Simulation summary

formula & space group & case & functional & remark & result & expt. \\
\hline
RbCa$_4$AsO$_3$ & P$\bar{6}$m2, #187 & +0.8% uniaxial strain along [0001] & PET-OMat-S (machine-learned potential) & - & V/N 25.2 Å^3/atom & - \\
Sb4Se3SI4 & Pm & +2% uniaxial strain along [100] & PBE+D3(BJ) & - & m$_h$* (harmonic average over directions) 0.901 m_0; energy relative to the unstrained structure 0.984 meV atom⁻¹; stress along the uniaxial loading direction (positive for tension) 0.540 GPa & - \\
SmPd₂Ga₂ & I4/mmm, No. 139 & +2% biaxial strain in the (110) plane & LDA & - & total magnetic moment per atom 1.19 μB per atom & - \\
HfSnS2Se2 & - & sheet & HSEsol & doubtful & valence band maximum below the vacuum level 6.37 eV & - \\
cubic ZrO$_2$ & - & - & r2SCAN & - & incompressibility 257 GPa & ZrO2 (cubic, Fm-3m): bulk modulus 239 GPa (film, nanostructure, nanocrystalline, 5-10 nm grains, stabilizer-free, derived from indentation, nanoindentation) \\
lead titanium tin oxide Pb$_2$TiSnO$_6$ & I4mm, #107 & -1% uniaxial strain along [100] & PBEsol & - & V/N 12.9 Å^3/atom & - \\
ordered In$_{0.5}$Ga$_{0.5}$Se & R3m, #160 & - & PBE+D3(BJ) & - & length of lattice vector a 3.896 angstrom; lattice parameter c 24.38 angstrom; mass density 5.323 g/cm³; average nearest-neighbor distance ⟨d$_{NN}$⟩ 2.571 angstrom; shortest In–neighbor distance in the first coordination shell 2.623 angstrom; longest In bond length in the first coordination shell 2.632 angstrom & - \\
yttrium scandium indium nitride YScInN$_3$ & Cmmm, #65 & - & PBE & - & electron effective mass m* 0.10 m_0 & - \\
tungsten molybdenum carbide WMoC & I$\bar{4}$m2, #119 & +1.6% uniaxial strain along [110] & PBE & - & density of states N(E) averaged over approximately E$_F$ ± 0.2 eV 0.414 states/eV per atom & - \\
Cd$_3$Zn$_3$Se$_2$Te$_4$ & P3m1, #156 & +3% uniaxial strain along [1-100] & SevenNet-0 (machine-learned potential) & - & V/N 31.0 Å^3/atom & - \\
copper aluminum oxide CuAlO$_2$ & P4/mmm, #123 & - & PBE+D3(BJ) & - & mass density 4.848 g/cm³; average nearest-neighbor distance ⟨d$_{NN}$⟩ 1.958 angstrom; length of lattice vector a 3.610 angstrom; lattice parameter c 3.221 angstrom; ⟨d⟩ from the Cu site to its 8 NNs 2.419 angstrom & CuAlO2 (delafossite, R-3m): density 5.06 g/cm³ \\
strontium nickel oxide Sr$_3$Ni$_2$O$_5$ & Immm, #71 & - & vdW-DF2 & - & total magnetic moment per atom 0.09 μB per atom & - \\
cobalt nickel silicide Co$_2$NiSi$_6$ & P$\bar{3}$m1, #164 & - & PBEsol & - & density of states N(E) averaged over approximately E$_F$ ± 0.2 eV 0.218 states/eV per atom & - \\
tin selenide SnSe & I4/mmm, #139 & - & LDA & - & calculated energy band gap 0.00 eV & SnSe (Pnma): band gap 0.88 eV (polycrystal, 95% dense, UV-Vis-NIR reflectance) \\
ordered ZnSe$_{0.5}$Te$_{0.5}$ & P3m1, #156 & -1% biaxial strain in the (11-20) plane & PBEsol & - & strain along the (11$\bar{2}$0) plane normal 0.854 % & - \\
hafnium niobium aluminum carbide Hf$_3$Nb$_3$Al$_2$C$_4$ & P$\bar{3}$m1, #164 & -0.75% uniaxial strain along [0001] & revPBE & - & density of states N(E) averaged over approximately E$_F$ ± 0.4 eV 0.318 states/eV per atom & - \\